Formula  Space group  System  Method  Remark  Ionization energy [eV]  experimental value
orthorhombic perovskite SZO  Pnma  (001) surface plane, t_film = 8.7 Å  GGA-PBE  -  5.69  -
ScAlO3  R3c  (11-20) surface, 7.6 Å film  GGA-PBEsol  -  6.60  -
ordered BiSbS0.5Te2.5  Pm  free-standing 2D crystal, thickness of 3 layers  PBE+D3(BJ)  doubtful  5.21  -
Cd2SeTe  P3m1  (11-20) surface, 6.8 Å film  WC  -  5.44  -
3R-MoS2  R3m  sheet, 2 layers  PBE+D3(BJ)  doubtful  5.32  MoS2 (2H monolayer, P63/mmc): ionisation energy = 6.02 eV (monolayer, UPS)
InN  F-43m  (110) surface, 12.5 Å film  TPSS  -  5.05  -
osmium diselenide (OsSe2)  Pa-3  (001) surface plane, t_film = 8.9 Å  r²SCAN  -  4.91  -
GaLiSSe  Pmn2_1  (100) surface plane, t_film = 7.8 Å  HSE06@PBE  -  6.60  -
SnPbO2  P4mm  free-standing 2D crystal, thickness of 3 layers  LDA  doubtful  5.48  -
ordered Ba0.5Sr0.5ZnOS  Amm2  (010) surface plane, t_film = 7.7 Å  r²SCAN  -  4.81  -
ordered W0.5Mo0.5Se2  Pmma  free-standing 2D crystal, thickness of 2 layers  r2SCAN+rVV10  -  5.31  -
aluminum antimonide (AlSb)  -  (110) surface plane, t_film = 8.7 Å  PBE+D3(BJ)  -  4.70  ionisation energy = 5.22 eV ((110) face)